We ran PBE on bcc Sn (Im-3m) and found that its atomic volume is 28.5 A^3/atom. Experimentally, Sn (I41/amd) has a volume of 27.06 Å³/atom (298 K, diffraction). We ran PBEsol on tetragonal SrPd2As2 (P4/nmm, #129) and found that its atomic volume is 19.5 A^3/atom. We ran PET-OMat-S (machine-learned potential) on rhombohedral ordered CoSi0.25Ge0.75 (R3, #146) (+3% (0001) biaxial strain) and found that its atomic volume is 12.6 A^3/atom. When W2Mo2S3Te5 (Pm) (+0.75% uniaxial strain along [100]) is calculated with PBE+D3(BJ), the atomic volume is 22.0 A^3/atom. We ran Stillinger-Weber (force field) on rhombohedral Cd3Hg2Zn2Te7 (R3m, #160) and found that its atomic volume is 32.1 A^3/atom. When trigonal ordered Mg0.5Zn0.5O (P3m1, #156) (+2% (0001) biaxial strain) is calculated with PBE, the atomic volume is 12.5 A^3/atom. We ran PET-OMat-S (machine-learned potential) on trigonal BaCaRe2H18 (P-3m1, #164) (under uniaxial strain of +2.4% in the [0001] direction) and found that its atomic volume is 9.6 A^3/atom. When monoclinic ZnWO4 (P2/c, #13) (under uniaxial strain of +1% in the [010] direction) is calculated with PBE, the atomic volume is 11.5 A^3/atom. In experiments on unstrained ZnWO4 (P2/c), the volume is 11.03 Å³/atom (diffraction). We ran PBE on Sr2HfRuO6 (P4/mcc) (+1.2% biaxial strain in the (001) plane) and found that its atomic volume is 13.4 A^3/atom. When orthorhombic Mg3SeTe2 (Imm2, #44) (under uniaxial strain of +1.5% in the [100] direction) is calculated with LDA, the atomic volume is 30.6 A^3/atom. We ran r²SCAN on cubic Pd (Fm-3m, #225) and found that its atomic volume is 14.9 A^3/atom. As measured, it has a volume of 14.71 Å³/atom (diffraction). We ran r²SCAN on tetragonal TiNbRu2 (P4/mmm, #123) (under uniaxial strain of -2.25% in the [110] direction) and found that its atomic volume is 15.0 A^3/atom. We ran Stillinger-Weber (force field) on 4H-ZnS (P63mc) (+1.6% biaxial strain in the (0001) plane) and found that its atomic volume is 20.0 A^3/atom. Measurements on unstrained ZnS (4-layer polytype, P63mc) find a volume of 19.81 Å³/atom (diffraction). We ran SevenNet-0 (machine-learned potential) on SnGe7 (P3m1) and found that its atomic volume is 25.4 A^3/atom. When monoclinic AuAgTe4 (P2/c, #13) is calculated with PBEsol, the atomic volume is 26.8 A^3/atom. As measured, it has a volume of 27.81 Å³/atom (diffraction). When trigonal Al2BN3 (P3m1, #156) is calculated with PET-OMat-S (machine-learned potential), the atomic volume is 9.1 A^3/atom. When cubic LaB6 (Pm-3m, #221) (P = 2.5 GPa) is calculated with PBEsol, the atomic volume is 9.9 A^3/atom. Experiment gives LaB6 (Pm-3m) at ambient pressure a volume of 10.26 Å³/atom (diffraction). When spinel Co3S4 is calculated with PBEsol, the atomic volume is 13.7 A^3/atom. When it is measured, the volume is 14.84 Å³/atom (diffraction). We ran PET-MAD-S 1.6+D3(BJ) (machine-learned potential) on cubic HfS2 (Pa-3, #205) and found that its atomic volume is 20.3 A^3/atom. When HfZr2NbO8 (P-4m2) (-3% biaxial strain in the (110) plane) is calculated with PBEsol, the atomic volume is 10.3 A^3/atom. When HfSiO4 (P63mc) is calculated with PBEsol, the atomic volume is 23.1 A^3/atom. Experimentally, HfSiO4 (I41/amd) has a volume of 10.73 Å³/atom (diffraction). When orthorhombic BaNiOSe (Cmcm, #63) (under uniaxial strain of -0.5% in the [100] direction) is calculated with PBE, the atomic volume is 20.5 A^3/atom. We ran PBEsol on monoclinic TiMoN2O2 (C2/m, #12) (+0.5% (010) biaxial strain) and found that its atomic volume is 12.5 A^3/atom. When monoclinic Si2CGe (Cm, #8) is calculated with PBEsol, the atomic volume is 15.0 A^3/atom. When rhombohedral Sr6Co2Rh3O15 (R32, #155) is calculated with PBE+U, the atomic volume is 13.5 A^3/atom. We ran PBE on B2 ScAg (Pm-3m) and found that its atomic volume is 20.3 A^3/atom. Experiment gives it a volume of 19.86 Å³/atom (diffraction). When cubic Sr2CaMoO6 (Fm-3m, #225) is calculated with r²SCAN, the atomic volume is 14.1 A^3/atom. Experimentally, Sr2CaMoO6 (P21/c) has a volume of 13.79 Å³/atom (diffraction). When hexagonal TaPI (P-6m2, #187) (ordered P-6m2 structure with 30% unlike-atom pairs) is calculated with PBE+D3(BJ), the atomic volume is 21.2 A^3/atom. We ran PBEsol on Rb3Bi2 (C2/c) and found that its atomic volume is 45.0 A^3/atom. We ran PBE on CsYTi2O6 (P4/mmm) (at 10 GPa) and found that its atomic volume is 11.8 A^3/atom. When hexagonal WMoS2Se2 (P-6m2, #187) is calculated with GFN1-xTB (tight binding), the atomic volume is 18.2 A^3/atom. When hexagonal NbReS4 (P-6m2, #187) is calculated with LDA, the atomic volume is 17.3 A^3/atom.